First-principles data

1. NaPbBiCl$_{6}$ (P$\bar{6}$): DD-RSH-CAM with spin-orbit coupling calculated band gap 3.70 eV
2. SrLu$_{2}$MgO$_{5}$ (Cmcm): r2SCAN calculated band gap 4.21 eV
3. tetragonal CsReO$_{4}$ (I4$_{1}$/amd): HSE06 calculated band gap 5.87 eV
4. FeB$_{3}$O$_{6}$ (P6$_{3}$/mmc): r²SCAN+U calculated band gap 2.47 eV
5. NaLiGeO$_{3}$ (C2): HSE06 calculated band gap 5.12 eV
6. YInSe$_{2}$ (Amm2): HSEsol calculated band gap 0.30 eV
7. SiAs$_{2}$S$_{5}$ (P$\bar{4}$2$_{1}$m): HSE06 calculated band gap 3.08 eV
8. MoS$_{2}$ (C2/m): HSE06 calculated band gap 0.00 eV
9. RbSnI$_{3}$ (Pnma): HSE06 calculated band gap 1.36 eV
10. Ba2CuPdO4 (C2/m): r2SCAN calculated band gap 0.82 eV
11. OsAsP (Pmn2$_{1}$): HSE06 calculated band gap 1.15 eV
12. LiCuSc$_{2}$Se$_{4}$ (R3m): HSE06 calculated band gap 1.58 eV
13. SnIF (Pnma): HSE06 calculated band gap 2.58 eV
14. SbO$_{2}$F (Pnma): HSE06 calculated band gap 3.25 eV
15. La$_{2}$MgMnO$_{6}$ (I4/m): PBE calculated band gap 2.11 eV
16. MgF2·4H2O (I4/m): DD-r²SCANH calculated band gap 10.88 eV
17. NaCrTiO$_{4}$ (P2$_{1}$/m): LDA calculated band gap 0.97 eV
18. SrTh2I6 (C2/m): HSE06 calculated band gap 0.81 eV
19. Zn(IO$_{3}$)$_{2}$ (P2$_{1}$): HSE06 calculated band gap 4.67 eV [measured: band gap = 3.9 eV (powder, optical absorption edge)]
20. Ba(OH)Cl·2H2O (P4/nmm): r2SCAN calculated band gap 5.61 eV
21. SrSiF6 (R-3): HSE06 calculated band gap 10.10 eV
22. Cs3Au3As2 (R-3m): r2SCAN calculated band gap 1.63 eV
23. Ba$_{2}$ZrSnO$_{6}$ (P4/mmm): HSE06 calculated band gap 3.94 eV [measured: BaZr0.5Sn0.5O3 (alloy, Pm-3m): band gap = 4.2 eV (UV-vis diffuse reflectance at room temperature)]
24. Cs$_{2}$NaBi (Fm$\bar{3}$m): HSE06 calculated band gap 0.00 eV
25. LiAlPo$_{2}$ (I$\bar{4}$2d): HSEsol calculated band gap 2.04 eV
26. AcPaO$_{4}$ (Fd$\bar{3}$m): r2SCAN calculated band gap 3.07 eV
27. Y$_{2}$Cr$_{3}$O$_{12}$ (P$\bar{4}$), without spin polarization: r²SCAN+U calculated band gap 2.61 eV
28. SrLu$_{2}$O$_{4}$ (Pnma): r²SCANh calculated band gap 5.03 eV
29. Cr$_{3}$TiO$_{6}$ (P1): r²SCAN+U calculated band gap 1.04 eV
30. ScRh$_{2}$B$_{2}$ (Fddd): r2SCAN calculated band gap 0.00 eV
31. Sr$_{2}$LaN$_{2}$Cl (P$\bar{3}$m1): HSE06 calculated band gap 2.03 eV
32. NaAlS$_{2}$ (Pna2$_{1}$): r²SCANh calculated band gap 4.91 eV